First-principles data

With r2SCAN, we obtain for GdPd (Cmcm) a spin moment of gadolinium of 7.14 μB.
Calculations on spinel LiTi2O4 (Fd-3m) with optB88-vdW yield a mean atomic volume of 10.6 Å^3/atom. Experimentally, it has a volume of 10.55 Å³/atom (diffraction).
With BLYP, we obtain for tetragonal germanium dioxide an E_f of -1.50 eV per atom. In the lab, it shows a formation enthalpy of -580.1 kJ/mol (298.15 K).
Calculations on Heusler Ni₂TiIn with LAK (remark: in its own antiferromagnetic order) yield a net magnetization of 0.00 Bohr magnetons per atom.
Calculations on monoclinic NiP2 (C2/c) with PBE0 yield a calculated smallest valence-to-conduction band separation at the same k-point of 2.10 eV. In experiments on NiP2 (C2/c), the band gap is 0.5 eV (monoclinic, polycrystal, thermal gap extrapolated to 0 K, resistivity vs temperature).
With LDA, we obtain for MgB4 (Pnma) a mean atomic volume of 8.6 Å^3/atom. As measured, MgB4 (Pnma) has a volume of 9.04 Å³/atom (diffraction).
Calculations on Pd₂ZrGa (#225) with r2SCAN yield an E_f of -0.75 eV per atom.
Calculations on orthorhombic cesium lead bromide (geometry from r2SCAN plus rVV10 nonlocal correlation) with r2SCAN+rVV10 with independent particles and HSE06's gap yield an electronic dielectric constant of 4.18.
Calculations on Mn₃B₄ (#71) with vdW-DF2 yield a net magnetization of 0.31 Bohr magnetons per atom.
With vdW-DF2, we obtain for Na2Ta4O11 (R-3c) a calculated smallest valence-to-conduction band separation at the same k-point of 3.48 eV. As measured, it has a smallest direct gap of 4.5 eV (powder, UV-vis diffuse reflectance).
Calculations on SrMg₃SiN₄ (#88) with revTPSS yield a cell length a of 11.556 Å and a cell parameter along the c axis of 13.602 Å. When it is measured, a = 11.495, c = 13.512 Å (293 K, diffraction).
Calculations on beta-sodium disulfide (structure relaxed at the r²SCAN level) with AFQMC yield a cohesive energy per atom of 3.08 eV per atom.